First-principles data

| compound | symmetry | system | measured | method | remark | result |
|---|---|---|---|---|---|---|
| L10 AuCu | P4/mmm | - | volume = 14.39 Å³/atom (diffraction) | PW91 | doubtful: it relaxed to a cell whose proportions differ from the given one's by over 8% | volume per atom 15 A^3/atom |
| YIn₂GaN₄ | I4/mmm | - | - | MACE-MPA-0 (machine-learned potential) | - | volume per atom 13 A^3/atom |
| ordered Sn₀.₅Si₀.₅O₂ | C222₁ | - | - | optB88-vdW | doubtful: it relaxed to a cell whose proportions differ from the given one's by over 8% | ΔHf -2.1 eV/atom |
| rutile-type ZrO₂ | - | - | ZrO2 (phase not stated): band gap = 5.7 eV (approximate) | GW (G0W0 from PBE) | - | theoretical bandgap 5.2 eV |
| PbNb₂O₆ | R3 | - | - | HSE06@PBE | - | theoretical bandgap 4.5 eV |
| InGa₃Al₂N₆ | P3m1 | - | - | PBE | - | electron band mass 0.19 m_e |
| Co₃Pt₄Sn₄ | P3m1 | - | - | SevenNet-0 (machine-learned potential) | - | volume per atom 17 A^3/atom |
| InTe | - | sheet, in the unit cell of InSe | - | PBE+D4 | without LO-TO splitting | maximum zone-center phonon frequency (no LO-TO splitting) 223 cm⁻¹ |